## Al1 In1 Mn2 (P4/mmm)
r2SCAN results
density of states within about 0.4 eV of the Fermi level: 0.576 states/eV per atom
spin polarisation near the Fermi level: -45.73 %
highest zone-centre vibration of the computed cell: 289.0 cm⁻¹
largest spin moment on one atom: 3.631 μB
energy of mixing from MnAl and MnIn in the P4/mmm structure: 70.11 meV/atom

## Sr2Ru4Si3Ge (Amm2)
PBEsol results
remark: doubtful: it relaxed to a cell whose proportions differ from the given one's by over 8%
density of states within about 0.4 eV of the Fermi level: 0.437 states/eV per atom
shear modulus (Hill average): 65.55 GPa
Young's modulus (Hill average): 158.8 GPa
highest zone-centre vibration of the computed cell: 410.4 cm⁻¹
energy of mixing from SrRu2Ge2 and SrRu2Si2 in the I4/mmm structure: -3.156 meV/atom
Poisson's ratio (Hill average): 0.211

## ScTe2 (P-1)
rev-vdW-DF2 results
density of states within about 0.4 eV of the Fermi level: 0.220 states/eV per atom

## Ag1 Au1 In2 Zr8 (C2/m), +3% biaxial strain in the (001) plane
optB86b-vdW results
density of states within about 0.4 eV of the Fermi level: 1.034 states/eV per atom

## tin (Sn) (Cmcm)
PBEsol results
density of states within about 0.4 eV of the Fermi level: 0.092 states/eV per atom
shear modulus (Hill average): 17.77 GPa
Young's modulus (Hill average): 45.81 GPa
Poisson's ratio (Hill average): 0.289
Vickers hardness (empirical estimate): 2.683 GPa
longitudinal speed of sound in a polycrystal: 3.379 km/s
expt.: Sn (I41/amd): Young's modulus 50 GPa (293 K, annealed), Poisson's ratio 0.36, Vickers hardness 0.05 GPa; Sn (phase not stated): longitudinal speed of sound 3.32 km/s (bulk (plate) velocity); Sn (tetragonal, I41/amd): shear modulus 18.4 GPa

## O3 Ti1 Zr5 (P31m)
PBEsol results
density of states within about 0.4 eV of the Fermi level: 0.424 states/eV per atom
shear modulus (Hill average): 89.39 GPa
Young's modulus (Hill average): 229.1 GPa
highest zone-centre vibration of the computed cell: 431.4 cm⁻¹
energy of mixing from Ti2O and Zr2O in the P-3m1 structure: 34.84 meV/atom
Poisson's ratio (Hill average): 0.281

## Ag2 Pd3 Pt3 (C2/m)
optB88-vdW results
density of states within about 0.4 eV of the Fermi level: 0.991 states/eV per atom

## Co4 Ni1 Pd1 Y6 (I4/mmm), +2.4% uniaxial strain along [100], other dimensions held
r2SCAN results
density of states within about 0.4 eV of the Fermi level: 0.478 states/eV per atom
spin polarisation near the Fermi level: 18.57 %
largest spin moment on one atom: 1.392 μB
energy relative to the unstrained cell: 5.109 meV/atom
uniaxial stress, positive in tension: 3.307 GPa

## As3 B2 Ga1 In1 Sb1 (Cm)
LDA results
density of states within about 0.4 eV of the Fermi level: 0.092 states/eV per atom

## Al1 Mn1 Ru2 (R-3m)
PBEsol+SOC results
density of states within about 0.4 eV of the Fermi level: 0.489 states/eV per atom
largest spin moment on one atom: 2.503 μB
largest orbital moment on one atom, in size: 0.023 μB

## palladium tetrachloride (PdCl4) (I41md)
PBEsol results
density of states within about 0.4 eV of the Fermi level: 0.779 states/eV per atom
highest zone-centre vibration of the computed cell: 349.8 cm⁻¹

## Ni1 Sn3 Sr1 (Fmm2)
HSE06 results
density of states within about 0.4 eV of the Fermi level: 0.300 states/eV per atom

## Sr3YAl8 (P3m1), on the lattice of Ca3YAl8
r2SCAN+SOC results
density of states within about 0.4 eV of the Fermi level: 0.493 states/eV per atom

## Ir2 Si1 Sn1 Sr2 (P4mm)
r2SCAN results
density of states within about 0.4 eV of the Fermi level: 0.490 states/eV per atom
highest zone-centre vibration of the computed cell: 353.1 cm⁻¹

## C6 Ti3 V1 Zr2 (P4/mmm)
optB86b-vdW results
density of states within about 0.4 eV of the Fermi level: 0.301 states/eV per atom

## Pb7 Si4 Sn1 (P1)
HSE06 results
density of states within about 0.4 eV of the Fermi level: 0.330 states/eV per atom